First-principles data

Formula	Symmetry	Case	lab value	Functional	Calculated VBM–CBM gap [eV]
KNaC2	No. 198	-	-	r2SCAN meta-GGA	4.02
KYGeS4	No. 4	-	band gap 3.15 eV	HSE06 hybrid DFT	3.52
BiTaO3Se	No. 11	-	-	HSE06 hybrid DFT	2.04
AgPb2SbSe4	No. 65	-	-	HSE06 hybrid DFT	0.00
vanadium metal	No. 191	non-spin-polarized	V (Im-3m): band gap 0 eV (a metal, no gap)	DFT (PBE)	0.00
Ca5Mn3O8	No. 22	-	-	HSE06 hybrid DFT	4.03
PdSi2Se5	No. 8	-	-	an optimally tuned hybrid with spin-orbit coupling	2.15
Li2S	P-62m	-	-	r2SCAN meta-GGA	3.60
Ca7Mg	Fm-3m	-	-	r2SCAN meta-GGA	0.00
BeCr3O6	No. 31	-	-	HSE06 hybrid DFT	1.78
MnVSe2	No. 123	-	-	r2SCAN meta-GGA	1.22
Cs2Hg6Te7	No. 102	-	-	HSE06 hybrid DFT	0.82
UB	C2/m	-	-	r2SCAN meta-GGA	0.00
MgMn2Co	No. 123	-	-	DFT (PBE)	0.00
LiCaSb	F-43m	-	-	HSE06 hybrid DFT	2.12
CuMn2B3O12	No. 5	-	-	DFT (PBE)	0.61
ThNi3Pt2	P6/mmm	-	-	r2SCAN meta-GGA	0.00
SnI2F2	Cmce	-	-	HSE06 hybrid DFT	1.32
Ba2ZrGeO6	No. 194	-	-	HSE06 hybrid DFT	5.19
thallium iodate	No. 160	-	-	HSE06 hybrid DFT	3.80
KTaS3	Cmc21	-	-	HSEsol	1.63
Zr5Co4Sb5	No. 119	-	-	r2SCAN meta-GGA	0.00
PdAu2Bi3	No. 182	-	-	r2SCAN meta-GGA	0.00
spinel mercury chromite	-	-	-	r2SCAN+rVV10	0.74